{"formula": "PbBi", "sg": "Pm-3m", "xc": "rSCAN", "average volume per atom [Å^3/atom]": 31}
{"formula": "Pb2ZrSnO6", "sg": "Pmm2", "case": "+2.4% biaxial strain in the (010) plane", "xc": "PET-OMAD-S (machine-learned potential)", "average volume per atom [Å^3/atom]": 15}
{"formula": "Sn2GeSiO8", "sg": "I-4", "xc": "PBE", "average volume per atom [Å^3/atom]": 10}
{"formula": "GaScN2", "sg": "P3m1", "xc": "optB88-vdW", "average volume per atom [Å^3/atom]": 13}
{"formula": "CrRh3", "sg": "Pm-3m", "xc": "SevenNet-0 (machine-learned potential)", "average volume per atom [Å^3/atom]": 14}
{"formula": "Bi8Se3Te", "sg": "P3m1", "xc": "PBE+D3(BJ)", "average volume per atom [Å^3/atom]": 31}
{"formula": "Ge5STe4", "sg": "Cm", "xc": "PBE", "average volume per atom [Å^3/atom]": 27}
{"formula": "Hf3P4", "sg": "I-43d", "xc": "r2SCAN", "average volume per atom [Å^3/atom]": 17}
{"formula": "MoCu", "sg": "R-3m", "xc": "r2SCAN", "average volume per atom [Å^3/atom]": 14}
{"formula": "β-cesium chloride", "experiment": "volume = 43.24 Å³/atom (diffraction)", "xc": "LDA", "average volume per atom [Å^3/atom]": 39}
{"formula": "PtPd3Si4", "sg": "Pm", "xc": "PET-OMat-S (machine-learned potential)", "average volume per atom [Å^3/atom]": 15}
{"formula": "Pd2In3", "sg": "P-3m1", "xc": "PET-MAD-S 1.6 (machine-learned potential)", "average volume per atom [Å^3/atom]": 20}
{"formula": "PbSb", "sg": "P4/mmm", "xc": "optB88-vdW", "average volume per atom [Å^3/atom]": 33}
{"formula": "TiTaRu2", "sg": "P2/m", "xc": "LDA", "average volume per atom [Å^3/atom]": 15}
{"formula": "CdZnTe2", "sg": "P3m1", "xc": "PBEsol+D3", "average volume per atom [Å^3/atom]": 31}
{"formula": "Mn2BiAsO6", "sg": "Cmc2_1", "xc": "PBE+U", "average volume per atom [Å^3/atom]": 14}
{"formula": "Mg4Ag3Au", "sg": "Im-3m", "xc": "PBEsol", "average volume per atom [Å^3/atom]": 18}
{"formula": "Pb3ZrTi2O9", "sg": "Pmm2", "case": "+2% biaxial strain in the (010) plane", "xc": "LDA", "average volume per atom [Å^3/atom]": 13}
{"formula": "Mg4As2S", "sg": "P3m1", "case": "P3m1 order with 50% unlike pairs", "xc": "PBE", "average volume per atom [Å^3/atom]": 28}
{"formula": "dolomite-type CaB2SnO6", "case": "at 12 GPa", "experiment": "CaB2SnO6 (R-3) at ambient pressure: volume = 10.96 Å³/atom (diffraction)", "xc": "rSCAN", "average volume per atom [Å^3/atom]": 10}
{"formula": "W3Mo3B2P2", "sg": "Amm2", "case": "-1% biaxial strain in the (001) plane", "xc": "PBE", "average volume per atom [Å^3/atom]": 13}
{"formula": "AuNiPdSn", "sg": "P3m1", "xc": "SevenNet-l3i5 (machine-learned potential)", "average volume per atom [Å^3/atom]": 19}
{"formula": "SnSi2", "sg": "Imma", "xc": "GFN1-xTB (tight binding)", "average volume per atom [Å^3/atom]": 25}
{"formula": "NbTiO4", "sg": "Cmmm", "xc": "PBE", "average volume per atom [Å^3/atom]": 11}